Computed values

Experimentally, Ge (Fd-3m) has a volume of 22.63 Å³/atom (298 K, diffraction). We ran Tersoff (force field) on hexagonal-diamond Ge [No. 194] and found that its volume per atom is 22.6 Å3/atom.
Measurements on LiPdGa2 (Fm-3m) find a volume of 13.87 Å³/atom (diffraction). We ran WC on LiPdGa2 [No. 225] and found that its volume per atom is 14.3 Å3/atom.
When MoTeSe [No. 160] (+1% (0001) biaxial strain) is calculated with optB88-vdW, the volume per atom is 24.4 Å3/atom.
We ran MACE-MPA-0 (machine-learned potential) on WMo6 [No. 148] (-2% (0001) biaxial strain) and found that its volume per atom is 15.5 Å3/atom.
When SnZnSeTe [No. 6] is calculated with rVV10, the volume per atom is 30.1 Å3/atom.
We ran PBE on RuPtCu2Al8 [C2] (+1% biaxial strain in the (001) plane) and found that its volume per atom is 15.6 Å3/atom.
We ran PET-MAD-S 1.6 (machine-learned potential) on BaSrZr2O6 [P4/mmm] (+2% biaxial strain in the (001) plane) and found that its volume per atom is 15.0 Å3/atom.
We ran PBE+D3(BJ) on ZrTiCl8 [P2] (+1.5% biaxial strain in the (001) plane) and found that its volume per atom is 26.8 Å3/atom.
When ordered Sn0.5Ge0.5Te [No. 12] (R-3m-type ordering) is calculated with PBE, the volume per atom is 29.9 Å3/atom.
Experimentally, SnO2 (P42/mnm) has a volume of 11.92 Å³/atom (diffraction). When fluorite-type SnO2 is calculated with vdW-DF-cx, the volume per atom is 11.4 Å3/atom.
We ran PBE+D3(BJ) on Tl2Ga2Se3Te [P3m1] (-1.2% uniaxial strain along [11-20]) and found that its volume per atom is 28.5 Å3/atom.
When WReSe4 [No. 187] is calculated with PBE+D3(BJ), the volume per atom is 19.5 Å3/atom.
We ran AM05 on ordered NaBa1.5Sr1.5 [No. 160] and found that its volume per atom is 50.9 Å3/atom.
When Pb2HfTiO6 [No. 99] is calculated with PBE, the volume per atom is 13.9 Å3/atom.
As measured, SrTiO3 (Pm-3m) at ambient pressure has a volume of 11.85 Å³/atom (diffraction). We ran LDA on SrTiO3 [Pm-3m] (at 20 GPa) and found that its volume per atom is 10.5 Å3/atom.
When Ga2NP [No. 6] (+2% (100) biaxial strain) is calculated with r2SCAN, the volume per atom is 16.2 Å3/atom.
We ran PET-MAD-S 1.6 (machine-learned potential) on ordered Sc0.25Al0.75N [No. 6] and found that its volume per atom is 11.3 Å3/atom.
When Co15Al4 [No. 123] (-2% (001) biaxial strain) is calculated with PBEsol, the volume per atom is 11.2 Å3/atom.
We ran MACE-MPA-0 (machine-learned potential) on MoGeHf [I4mm] and found that its volume per atom is 17.5 Å3/atom.
We ran PBEsol on Ga2CO [No. 156] and found that its volume per atom is 12.5 Å3/atom.
We ran r2SCAN on PdHgPb4 [I422] and found that its volume per atom is 26.4 Å3/atom.
When Co3Cu2 [No. 71] (+0.8% [100] uniaxial strain) is calculated with MEAM (force field), the volume per atom is 11.6 Å3/atom.
We ran r2SCAN on ordered Mg0.75Zn0.25O [No. 156] and found that its volume per atom is 11.8 Å3/atom.
When unstrained BaSe (Fm-3m) is measured, the volume is 35.94 Å³/atom (diffraction). When rock-salt BaSe [Fm-3m] (+0.8% biaxial strain in the (001) plane) is calculated with PBE, the volume per atom is 37.6 Å3/atom.